DFT results

tetragonal Cr2Sn (I4/mmm) was studied in optB86b-vdW, where its average volume per atom equals 14 Å3/atom.

trigonal TiMo3S4Te4 (P3m1) was studied in HSE06+D3(BJ), where its average volume per atom equals 20 Å3/atom.

Within PET-OMAD-S (machine-learned potential), orthorhombic Ta2O5 (Cmmm) (at 4.5 GPa) is found to have an average volume per atom of 14 Å3/atom. In experiments on Ta2O5 (Pmmm) at ambient pressure, the volume is 12.73 Å³/atom (diffraction).

monoclinic NbSe2I2 (C2/m) was studied in r2SCAN+D3(BJ)-ATM+SOC, where its average volume per atom equals 31 Å3/atom.

tetragonal Mg2Sc2Au2AgZn (P-4m2) was studied in r2SCAN+SOC, where its average volume per atom equals 18 Å3/atom.

Within PET-OMat-S (machine-learned potential), trigonal WMoSi2C4 (P3m1) (+2% uniaxial strain along [0001]) is found to have an average volume per atom of 12 Å3/atom.

Within DFT (PBEsol), monoclinic Ba2CaTaO6 (C2/m) is found to have an average volume per atom of 15 Å3/atom.

trigonal SrLaAg2Si2 (P-3m1) was studied in HSE06 hybrid DFT, where its average volume per atom equals 24 Å3/atom.

Within WC, Bi2ScAlO6 (R3) is found to have an average volume per atom of 12 Å3/atom.

Within PBE0, rhombohedral ordered Mg0.2Cd0.8S (R3m) (-1.2% biaxial strain in the (11-20) plane) is found to have an average volume per atom of 25 Å3/atom.

Within OFR2, orthorhombic TaMo4N5 (Amm2) is found to have an average volume per atom of 10 Å3/atom.

monoclinic RbKPdBr3Cl (Pm) was studied in HSE06 hybrid DFT, where its average volume per atom equals 36 Å3/atom.